Simulation summary

r²SCAN+SOC gives a (11-20)-oriented surface of hexagonal TaPbS2 [P6_3/mmc] (6.8 Å film) an E_vac − E_F of 4.04 eV.
rev-vdW-DF2 predicts that rhombohedral LuSc3N4 [R-3m] has a calculated gap between the highest occupied and lowest unoccupied levels of 0.000 eV.
DFT-PBEsol predicts that CdAs2 [I4122] has a lattice parameter a of 7.952 angstrom, a lattice parameter c of 4.664 angstrom, a volumetric mass density of 5.907 g cm⁻³, an average nearest-neighbor distance of 2.528 angstrom and an average distance between As and its 4 nearest neighbours of 2.568 angstrom. Measurements on CdAs2 (I4122) find a = 7.954, c = 4.678 Å and a density of 5.8 g/cm³ (directly measured).
PBE+D4 gives a sheet of rhombohedral Bi2Se3 [R-3m] (3 layers) an IP of 5.50 eV.